DFT results

[SCAN] rock salt HfC in Fm-3m: bulk modulus = 255 GPa [measured: bulk modulus 241 GPa (298 K)]
[r2SCAN+D3] orthorhombic perovskite NaOsO3: bulk modulus = 171 GPa [measured: bulk modulus 152 GPa (orthorhombic perovskite, synchrotron XRD compression to 41 GPa)]
[PBE+D3] scheelite LiYF4: bulk modulus = 83 GPa [measured: bulk modulus 81 GPa]
[HSE06] Ni2Si in Pnma: bulk modulus = 199 GPa [measured: bulk modulus 147 GPa (Pbnm, third-order Birch-Murnaghan fit to 75 GPa, X-ray diffraction)]
[PBEsol, Reuss's bound at 300 K, on the crystal relaxed again in that] magnesite (MgCO3) in R-3c: bulk modulus = 99 GPa [measured: bulk modulus 111 GPa (calcite-type rhombohedral, single crystal, single-crystal XRD under pressure)]
[optB88-vdW] skutterudite CoAs3 in Im-3: bulk modulus = 112 GPa [measured: bulk modulus 101 GPa (skutterudite)]
[PBE+D3] delta′-LiAl3: bulk modulus = 72 GPa
[optB86b-vdW] SrGeO3 in Pm-3m: bulk modulus = 174 GPa [measured: bulk modulus 194 GPa (powder X-ray diffraction in a diamond anvil cell)]
[optB88-vdW] paraelectric SbSI: bulk modulus = 20 GPa
[OFR2] zinc blende GaSb: bulk modulus = 63 GPa [measured: bulk modulus 57 GPa (zincblende)]
[BLYP] chalcopyrite CuInSe2: bulk modulus = 44 GPa [measured: bulk modulus 62 GPa (chalcopyrite)]
[r²SCAN] yttrium iron garnet (Y3Fe5O12): bulk modulus = 165 GPa [measured: bulk modulus 163.1 GPa (garnet, single crystal, 298 K, from single-crystal stiffnesses)]